Simulation summary

| Crystal | Symmetry | Theory | Atomic volume [Å3/atom] | experimental value |
|---|---|---|---|---|
| barium sulfate | Pnma, No. 62 | PBE0 | 14.7 | volume = 14.45 Å³/atom (diffraction) |
| FeB-type hafnium monosilicide | - | GGA-PBEsol | 16.7 | volume = 16.97 Å³/atom (diffraction) |
| KOH | P21/c | HSE | 14.1 | volume = 14.04 Å³/atom (diffraction) |
| cesium triborate | P212121, No. 19 | revTPSS | 14.1 | volume = 13.35 Å³/atom (diffraction) |
| Ta2AlC MAX phase | P63/mmc | GGA-PBE | 14.5 | - |
| Pd2In3 | P-3m1, No. 164 | HSEsol | 19.4 | - |
| ytterbium hexaboride | Pm-3m, No. 221 | HSE | 10.1 | - |
| Pb2V2O5(SeO3)2 | P-1 | rev-vdW-DF2 | 14.1 | volume = 14.04 Å³/atom (293 K, diffraction) |
| antimony telluroiodide | C2/m, No. 12 | OFR2 | 35.2 | volume = 34.63 Å³/atom (diffraction) |
| CsSmGeSe4 | P212121 | rVV10 | 32.0 | volume = 31.04 Å³/atom (298 K, diffraction) |
| double perovskite Cs2TlAgBr6 | - | MS2 | 34.4 | - |
| Ba3V4O13 | C2/c, No. 15 | GGA-PBEsol | 16.6 | volume = 16.68 Å³/atom (diffraction) |
| alpha-NiS | P63/mmc | vdW-DF-cx | 12.9 | volume = 13.71 Å³/atom (300 K, diffraction) |
| skutterudite iridium triantimonide | - | BLYP | 27.5 | volume = 24.73 Å³/atom (diffraction) |
| Cs2ZnGe3Se8 | P212121 | GGA-PBEsol | 29.8 | volume = 30.14 Å³/atom (293 K, diffraction) |
| rock-salt potassium iodide | - | BEEF-vdW | 47.5 | volume = 44.09 Å³/atom (diffraction) |
| B1 lead selenide | - | r²SCAN | 29.5 | volume = 28.45 Å³/atom (120 K, diffraction) |
| phenakite (beryllium silicate) | - | HSE | 8.8 | volume = 8.85 Å³/atom (diffraction) |
| wüstite (iron(II) oxide) | - | rVV10 | 9.9 | volume = 10.12 Å³/atom (298 K, diffraction) |
| Fe2MnSi | Fm-3m | RPBE | 11.2 | volume = 10.92 Å³/atom (diffraction) |
| beta-cadmium tellurite | Pnma, No. 62 | r²SCAN | 15.1 | volume = 14.95 Å³/atom (293 K, diffraction) |
| beryllium iodide | I41/acd, No. 142 | optB86b-vdW | 32.6 | volume = 33.01 Å³/atom (diffraction) |
| GdAs | Fm-3m | GGA-PBE | 25.7 | volume = 25.08 Å³/atom (diffraction) |
| cobalt niobate | Pbcn, No. 60 | PBE+U | 11.7 | volume = 11.32 Å³/atom (diffraction) |
| skutterudite CeFe4P12 | - | BEEF-vdW | 13.9 | - |
| HoRh2 | Fd-3m, No. 227 | r2SCANh | 17.1 | volume = 17.06 Å³/atom (diffraction) |
| inverse spinel CuFe2O4 | Imma | r2SCAN+D4 | 10.5 | - |
| trichromium silicide | Pm-3n, No. 223 | OFR2 | 11.2 | volume = 11.81 Å³/atom (diffraction) |
| Rb2Zn3(SeO3)4 | P21/c, No. 14 | r²SCAN | 17.6 | volume = 17.32 Å³/atom (293 K, diffraction) |
| LiClO4 | Pnma | LAK | 11.5 | volume = 11.91 Å³/atom (173 K, diffraction) |
| C40 vanadium disilicide | P6422, No. 181 | r2SCANh | 12.4 | volume = 12.82 Å³/atom (diffraction) |
| HfAg | P4/nmm, No. 129 | r2SCAN+rVV10 | 19.1 | - |